{"formula": "MnCr₈Hf₇F₄₈", "sg": "P1̄", "xc": "r2SCAN+U", "volume [Å3/atom]": 15.2}
{"formula": "Au₂TiAl", "sg": "Fm3̄m", "xc": "PBEsol", "volume [Å3/atom]": 16.2}
{"formula": "TaMo₄", "sg": "I4/mmm", "xc": "r2SCAN", "volume [Å3/atom]": 16.1}
{"formula": "RbNaO", "sg": "P4/nmm", "xc": "r2SCAN", "volume [Å3/atom]": 17.8}
{"formula": "Ba₃PbTe₄", "sg": "Pmmm", "xc": "r2SCAN+rVV10", "volume [Å3/atom]": 41.0}
{"formula": "TmSbO₄", "sg": "P1̄", "xc": "r2SCAN", "volume [Å3/atom]": 12.1}
{"formula": "KNbN₂", "sg": "Pbca", "xc": "r2SCAN", "volume [Å3/atom]": 18.0}
{"formula": "HgZnTe2", "sg": "P-4m2", "xc": "r2SCAN+rVV10", "volume [Å3/atom]": 31.2}
{"formula": "Na₄Ge₂Te₅", "sg": "P1̄", "xc": "r2SCAN", "volume [Å3/atom]": 31.5, "experimental value": "volume 31.18 Å³/atom (diffraction)"}
{"formula": "Ti4NH3", "sg": "R-3m", "xc": "r2SCAN", "volume [Å3/atom]": 9.2}
{"formula": "Sc4S3", "sg": "Cmmm", "xc": "r2SCAN", "volume [Å3/atom]": 19.1}
{"formula": "BaSr₂RhO₅", "sg": "Immm", "xc": "r2SCAN", "volume [Å3/atom]": 15.1}
{"formula": "TaGa", "sg": "P4/mmm", "xc": "r2SCAN+rVV10", "volume [Å3/atom]": 16.1}
{"formula": "Hf₂Zr₂C₃", "sg": "C2/c", "xc": "r2SCAN", "volume [Å3/atom]": 14.6}
{"formula": "chalcopyrite CuAlTe₂", "xc": "HSE06+D3", "volume [Å3/atom]": 26.3}
{"formula": "Sr₄Mg₄ZnCo₃(PO₄)₈", "sg": "P1", "xc": "r2SCAN+U", "volume [Å3/atom]": 11.8}
{"formula": "ScGa₇Al₈As₈P₈", "sg": "P1", "xc": "r2SCANh", "volume [Å3/atom]": 21.8}
{"formula": "1T-PdSe₂", "xc": "r2SCAN", "volume [Å3/atom]": 20.5, "experimental value": "PdSe2 (Pbca): volume 21.20 Å³/atom (diffraction)"}
{"formula": "Sr₃BiBr₃", "sg": "Pm3̄m", "xc": "r2SCAN+rVV10", "volume [Å3/atom]": 38.0}
{"formula": "Nb₅Ga", "sg": "Cmmm", "xc": "r2SCAN", "volume [Å3/atom]": 17.5}
{"formula": "Sr₃Pt₂Zn", "sg": "Pnma", "xc": "PBEsol", "volume [Å3/atom]": 26.9}
{"formula": "P₄S₆", "sg": "P2₁/m", "xc": "r2SCAN+rVV10", "volume [Å3/atom]": 23.6}
{"formula": "defect chalcopyrite CdAl₂Te₄", "xc": "r2SCAN", "volume [Å3/atom]": 33.1}
{"formula": "Sr4TiN4", "sg": "P-1", "xc": "HSE06", "volume [Å3/atom]": 18.3}
{"formula": "SrPbCl₂F₂", "sg": "P4mm", "xc": "HSEsol", "volume [Å3/atom]": 19.4}
{"formula": "Sr6NbO8", "sg": "Fm-3m", "xc": "HSE06", "volume [Å3/atom]": 17.1}
{"formula": "rhombohedral BiAlO₃", "xc": "HSE06+D3", "volume [Å3/atom]": 10.7}
{"formula": "Hg₂Cd₃SeS₄", "sg": "Cm", "xc": "r2SCAN+rVV10", "volume [Å3/atom]": 25.9}
{"formula": "Pd3Cd", "sg": "I4/mmm", "xc": "r2SCAN", "volume [Å3/atom]": 15.9}
{"formula": "CaTaO₂N", "sg": "Pna2₁", "xc": "HSE06", "volume [Å3/atom]": 12.3}
{"formula": "Mg₄Ti₅SnO₁₆", "sg": "Cm", "xc": "r2SCANh", "volume [Å3/atom]": 11.0}
{"formula": "TlAs₃O₈", "sg": "P3̄", "xc": "r2SCAN", "volume [Å3/atom]": 14.7}